With MACE-MPA-0 (machine-learned potential), we obtain for V(Hf)× in a sheet of HfSnS₂Se₂ (vs. pure elements, 36 atoms/cell) an E_form of 5.70 eV.
With PET-OMAD-S (machine-learned potential), we obtain for a (010)-oriented Al₄P₂AsSb surface (Cm) (film thickness 6.1 Å) an E_surf of 0.80 J m⁻².
Calculations on a (001)-oriented LaNiSi₂ surface (Cmcm) (film thickness 8.2 Å) with GGA-PBEsol yield an electronic density of states near the Fermi level (within about 0.2 eV) of 0.631 states/eV per atom.
With GGA-PBEsol, we obtain for the (11-20) surface of Ba2N (R-3m) (7.9 Å film) a work function φ of 1.98 eV.
With GGA-PBEsol, we obtain for InAlSb₂ (P3m1) a calculated smallest direct gap of 0.405 eV.
Calculations on wurtzite SiC with GFN1-xTB (tight binding) yield a Debye temperature from elastic wave velocities of 987.2 K. Experimentally, SiC (phase not stated) has a Debye temperature of 1150 K (300 K).
Calculations on a (0001)-oriented Zr₃CN surface (R3̄) (film thickness 21.1 Å) with GGA-PBEsol yield a work function φ of 4.67 eV.
Calculations on V(Ta)× in NaGeTaO₅ (C2/c) (32-atom simulation cell) with GGA-PBEsol yield an average outward displacement of the defect's nearest neighbors of -0.080 angstrom and a maximum change in position of a host atom of 0.655 angstrom.
Calculations on GeSiO₄ (I4₁md) with GGA-PBEsol yield an atomic volume of 8.6 Å^3/atom.
With PET-MAD-S 1.6 (machine-learned potential), we obtain for InGaAu₂S₆ (P1) an atomic volume of 22.9 Å^3/atom.
With GGA-PBE, we obtain for a (100)-oriented β-NaFeO2-type ZnGeN₂ surface (film thickness 10.9 Å) an electron affinity (EA) of 4.02 eV.
With GGA-PBEsol, we obtain for the (001) surface of LaCoAl4 (Pmma) (13.8 Å film) an E_surf of 1.26 J m⁻².
Calculations on Hg(Al) in AlBN₂ (Pmc2₁) (12.5% Hg doping) with GGA-PBEsol yield a total spin moment ms of the cell of 0.974 μB and a highest spin magnetic moment among all atomic sites of 0.164 μB.
Calculations on B(C) (site 1 of 3) in Ti₄NbAl₂C₃ (R3m) (site fraction 1/12) with GGA-PBEsol yield a cell length a of 3.070 angstrom, a length of lattice vector c of 48.28 angstrom, an average bond length at the dopant site (6 nearest neighbors) of 2.181 angstrom and a ΔV/V (per-atom volumes) of 0.616 %.
With GGA-PBEsol, we obtain for V₂Al₅ (P4/mbm) an electronic density of states near the Fermi level (within about 0.4 eV) of 0.593 states/eV per atom.
With MACE-MPA-0 (machine-learned potential), we obtain for a (010)-oriented Al₂GaP₂As surface (Imm2) (film thickness 5.9 Å) an E_surf of 0.72 J m⁻².
Calculations on a 2D slab of MgSn₂GeO₄ (Pm) (1 monolayer) with PBEsol0 (remark: doubtful) yield an electron affinity (EA) of 1.43 eV.
Calculations on a (010)-oriented W₃GeSi₅ surface (Fmm2) (film thickness 6.9 Å) with r2SCAN+rVV10 yield an electronic density of states near the Fermi level (within about 0.2 eV) of 0.626 states/eV per atom.
With GGA-PBEsol, we obtain for Ir(Cu)× (site 1 of 2) in IrRhCu₆ (P6̄m2) (24-atom simulation cell) an electronic density of states near the Fermi level (within about 0.4 eV) of 0.875 states/eV per atom.
Calculations on SrCaGe (Pnma) with GGA-PBEsol yield a mass density of 3.719 g/cc, a ⟨dNN⟩ of 3.100 angstrom, a cell length a of 8.030 angstrom, a lattice constant b of 4.919 angstrom, a length of lattice vector c of 9.059 angstrom and a Ge–neighbour distance averaged over the 9 closest atoms of 3.273 angstrom. Experiment gives it a = 8.124, b = 4.949, c = 9.184 Å (single crystal, single-crystal X-ray diffraction, on the paper's own axes).
Calculations on a (111)-oriented fluorite-type PtAl₂ surface (film thickness 17.0 Å) with GGA-PBEsol yield an electronic density of states near the Fermi level (within about 0.2 eV) of 0.416 states/eV per atom.
With GGA-PBE, we obtain for YSi₂ (P6/mmm) an electronic density of states near the Fermi level (within about 0.4 eV) of 0.522 states/eV per atom.
With GGA-PBEsol, we obtain for a (112̄0)-oriented alpha-NaAlO₂ surface (film thickness 4.3 Å) an IP of 4.72 eV.
With r²SCAN, we obtain for a (100)-oriented Y₃Al₂ surface (P4₂/mnm) (film thickness 12.4 Å) (remark: doubtful: it includes the strain energy of another functional's geometry) an E_surf of 1.29 J m⁻².